{"compound": "NaSbO3", "space_group": "Pm-3m", "method": "r²SCANh", "cell volume per atom [Å3/atom]": 12, "observed": "NaSbO3 (R-3): volume 12.92 Å³/atom (diffraction)"}
{"compound": "Ge2MoO6", "space_group": "I41md", "method": "r²SCAN+U", "cell volume per atom [Å3/atom]": 10}
{"compound": "Ca2Ge2O6(O2)", "space_group": "P-1", "method": "r2SCAN", "cell volume per atom [Å3/atom]": 14}
{"compound": "Nd₂PdBi", "space_group": "P2₁/c", "system": "without spin polarization", "method": "r2SCAN", "cell volume per atom [Å3/atom]": 28}
{"compound": "chalcopyrite BeSiAs₂", "method": "r²SCAN+rVV10", "cell volume per atom [Å3/atom]": 19}
{"compound": "Co₄Sn₅", "space_group": "C2/m", "method": "r2SCAN", "cell volume per atom [Å3/atom]": 25}
{"compound": "Sb₂SiS₅", "space_group": "C2", "method": "r²SCAN+rVV10", "cell volume per atom [Å3/atom]": 28}
{"compound": "Sn₃O₂", "space_group": "P2₁", "method": "r²SCAN+rVV10", "cell volume per atom [Å3/atom]": 21}
{"compound": "Rb2(NH2)Cl", "space_group": "Pmmn", "method": "r²SCAN+rVV10", "cell volume per atom [Å3/atom]": 19}
{"compound": "Bi₂CoO₅", "space_group": "C2/m", "method": "r²SCAN+U+rVV10", "cell volume per atom [Å3/atom]": 13}
{"compound": "Mg₂CdTe₃", "space_group": "Cc", "method": "r²SCAN+rVV10", "cell volume per atom [Å3/atom]": 34}
{"compound": "Cu₂MnWTe₅", "space_group": "P-42₁m", "method": "r²SCAN+rVV10", "cell volume per atom [Å3/atom]": 28}
{"compound": "HfTi₂N₄", "space_group": "P2/c", "method": "r2SCAN", "cell volume per atom [Å3/atom]": 12}
{"compound": "Y₂NiSiO₆", "space_group": "P2₁/c", "method": "r²SCAN+U", "cell volume per atom [Å3/atom]": 12}
{"compound": "Cr2Si", "space_group": "Pnma", "method": "r2SCAN", "cell volume per atom [Å3/atom]": 13}
{"compound": "CuCdO2", "space_group": "P21/m", "method": "r²SCAN+U", "cell volume per atom [Å3/atom]": 13}
{"compound": "BaReO₃", "space_group": "C2/m", "method": "HSE06", "cell volume per atom [Å3/atom]": 17}
{"compound": "Na4MoSe5", "space_group": "P-1", "method": "r2SCAN", "cell volume per atom [Å3/atom]": 25}
{"compound": "Pa₂CrSi₂", "space_group": "Cmcm", "method": "r2SCAN", "cell volume per atom [Å3/atom]": 20}
{"compound": "LiFeSe₂", "space_group": "I-42d", "method": "r²SCAN+rVV10", "cell volume per atom [Å3/atom]": 23}
{"compound": "Ga(CO₃)F", "space_group": "I4/m", "method": "r²SCAN+rVV10", "cell volume per atom [Å3/atom]": 13}
{"compound": "V₂RuSi₆", "space_group": "C2", "method": "r2SCAN", "cell volume per atom [Å3/atom]": 12}
{"compound": "MnCo₃Ni₄Si₄", "space_group": "P6₃/mmc", "method": "r2SCAN", "cell volume per atom [Å3/atom]": 11}
{"compound": "Ru₃Bi₅", "space_group": "P2₁/m", "method": "r²SCAN+rVV10", "cell volume per atom [Å3/atom]": 28}